Calculated properties

In experiments on HfSe2 (P-3m1), the band gap is 1.0 eV (295 K, scanning tunnelling spectroscopy). At the HSE06 hybrid DFT level, 1T-hafnium diselenide in P-3m1, No. 164 shows a calculated bandgap energy of 0.94 eV. According to r2SCAN meta-GGA, Be2LiNaAs2 in P4/nmm, No. 129 (temperature: 300) has a c-axis lattice thermal conductivity at 300 K from the Boltzmann transport equation with r2SCAN of 2.27 W/m·K. According to r²SCAN+rVV10, without spin-orbit coupling, Sr4Sb2Se in I-42d, No. 122 has a CBM effective mass of 0.45 mₑ. According to r2SCAN meta-GGA, SnIn3Cu2 in Fmm2, No. 42 has a volume per atom of 19.7 A^3/atom. According to HSE06 hybrid DFT, NaPaO3 in R-3c has a calculated bandgap energy of 5.12 eV. At the r2SCAN meta-GGA level, RhPTe in P213, No. 198 shows a net spin moment of 0.00 μB per atom. At the HSEsol level, TiCdCu2Se4 in Pmn21, No. 31 shows a volume per atom of 22.8 A^3/atom. According to r2SCAN meta-GGA, LiMgGa in Pnma has a mass per unit volume of 3.20 g/cm^3, a ΔE vs. competing phases of 33 meV atom⁻¹, a cohesion energy of 2.27 eV per atom and a DOS at the Fermi level of 0.21 per eV per atom. Measurements on NOF (solid) find a density of 1.719 g/cm³. At the r²SCAN+rVV10 level, nitrosyl fluoride in P212121, No. 19 shows a mass per unit volume of 2.03 g/cm^3, a ΔE vs. competing phases of -18 meV atom⁻¹ and a cohesion energy of 3.35 eV per atom. According to r²SCAN+rVV10, Ge5Sb2Te8 in P-3m1, No. 164 has an E_form of -0.06 eV per atom. According to r2SCAN meta-GGA, Fe3Co2Se13 in P21/m, No. 11 has a net spin moment of 0.00 μB per atom. According to HSE06 hybrid DFT, Mo5SrO8 in P21/c, No. 14 has a calculated minimum direct band gap of 0.68 eV. At the HSE06 hybrid DFT level, yttrium tungstate in P21/c, No. 14 shows a calculated minimum direct band gap of 5.26 eV and a calculated band gap including spin-orbit coupling of 5.20 eV. At the r2SCAN meta-GGA level, GaY4S3 in I4/mmm, No. 139 shows a mass per unit volume of 4.84 g/cm^3, a ΔE vs. competing phases of -9 meV atom⁻¹ and a DOS at the Fermi level of 0.23 per eV per atom. At the r2SCAN meta-GGA level, potassium β-alumina (Al11KO17) shows an E_form of -3.25 eV per atom. At the r2SCAN meta-GGA level, Pb3Sb4O9 in R3, No. 146 shows a volume per atom of 21.0 A^3/atom. According to a learned potential, quasi-harmonic to first order, on a structure that the potential relaxed and DFT didn't, Al6CdSiSb8 in P-42m, No. 111 has a direction-averaged linear CTE at 300 K (MLIP) of 4.5 10⁻⁶/K, a mean αL (ML potential, 300–1000 K) of 5.2 10⁻⁶/K, a Grüneisen parameter γ at 300 K (MLIP) of 0.60, a MLIP-predicted isochoric thermal pressure coefficient at 300 K of 0.78 MPa/K, an a-axis CTE at 300 K (MLIP) of 4.5 10⁻⁶/K and a linear thermal expansion coefficient along the b axis at 300 K from a machine-learned potential of 4.5 10⁻⁶/K. At the r²SCAN, for the best-conducting or the mean polarisation level, W2KN4 in Pmm2, No. 25 (remark: above a zero of ε1 at 0.26 eV that is too damped to count) shows an energy ħω_pl of the lowest plasma resonance (highest-conductivity or mean polarisation) of 13.59 eV. According to HSE06 hybrid DFT, GaZnPS in Pmm2, No. 25 has a HSE06 minimum same-k energy spacing from the lowest conduction band to the next near the conduction band minimum (up to 5 eV) of 2.51 eV. According to r²SCAN+DMFT at 600 K with a fixed double counting, Co2FeSi6 in P-3m1, No. 164 (double counting: fixed, kelvin: 600, wavelength: 555) has an energy gap of the paramagnetic phase in the DMFT optical-response calculation of 0.0 eV, a R(555 nm) from DMFT of 32 % and a DMFT luminous transmittance of a 10 nm thick metallic film of 54 %. Measurements on CuPrBaS3 (Pnma) find a band gap of 2.1 eV (powder). According to HSE06 hybrid DFT, CuPrBaS3 in Cmcm, No. 63 (remark: 4f levels left out) has a calculated bandgap energy of 2.04 eV. According to r²SCAN+rVV10 with the gap of HSE06, with independent particles, In2TeSe4 in I4/m, No. 87 has a n_max at 1550 nm of 3.31. According to HSE06, with r²SCAN's spin-orbit correction, Cd2BiBF4 in C2, No. 5 (wavelength: 580, thickness: 600, diameter: 10, bias: 0.5, gap: HSE06, bands: semilocal) has a calculated band gap energy Eg of the photodiode material of 1.28 eV. At the r2SCAN meta-GGA level, a (10-14) slab of sodium metavanadate in R3c, No. 161 (remark: may be polar) shows a surface energy of 1.72 J m-2.